Simulation summary

When FeCo2Ni3 (P2/m) is calculated with EAM (force field) (remark: without LO-TO splitting), the highest Γ-point phonon frequency is 315 cm^-1.

When K2CuSb (Cmcm) is calculated with DFT (PBE) (remark: without LO-TO splitting), the highest Γ-point phonon frequency is 233 cm^-1.

When cubic SrTiO3 (Pm-3m) (+1% uniaxial strain parallel to [001]) is calculated with rigid-ion Morse (force field) (remark: without LO-TO splitting), the highest Γ-point phonon frequency is 690 cm^-1. When unstrained SrTiO3 (cubic perovskite, Pm-3m) is measured, the highest zone-centre phonon is 544 cm⁻¹ (single crystal, 300 K, infrared ellipsometry).

When Ba2OsGaO6 (Fm-3m) is calculated with MACE-MPA-0 (machine-learned potential) (remark: not the ground state; without LO-TO splitting), the highest Γ-point phonon frequency is 676 cm^-1.

When ZnGeN2 (P3m1) is calculated with PET-OMat-S (machine-learned potential) (remark: without LO-TO splitting), the highest Γ-point phonon frequency is 736 cm^-1. In experiments on ZnGeN2 (Pna21), the highest zone-centre phonon is 785.9 cm⁻¹ (single crystal, polarized micro-Raman).

When AlB2-type TaB2 is calculated with DFT (LDA) (remark: without LO-TO splitting), the highest Γ-point phonon frequency is 827 cm^-1.

We ran PET-OMat-S (machine-learned potential) on Ga4PN3 (P-43m) (remark: without LO-TO splitting) and found that its highest Γ-point phonon frequency is 540 cm^-1.

When CdHgTe2 (P3m1) is calculated with Stillinger-Weber (force field) (remark: without LO-TO splitting), the highest Γ-point phonon frequency is 198 cm^-1.